| Crystal | Space group | System | measured | Method | Remark | Result |
|---|---|---|---|---|---|---|
| SiGe | P3m1 | +4.5% biaxial strain in the (0001) plane | Si0.5Ge0.5 (diamond-type random alloy, Fd-3m): highest zone-centre phonon 490 cm⁻¹ (film, 300 K, Raman scattering) | PBEsol | without LO-TO splitting | ω_max(Γ) 385 cm⁻¹ |
| ZrMoZn₄ | F4̄3m | +0.5% biaxial strain in the (111) plane | - | HSE06 | without LO-TO splitting | ω_max(Γ) 318 cm⁻¹ |
| Zn2Si2Bi3Sb | C2 | - | - | r2SCAN50+SOC | - | volume per atom 28.7 Å³ per atom |
| CGe | I212121 | - | - | revTPSS | - | DOS within ~0.2 eV of EF 0.030 states/eV per atom |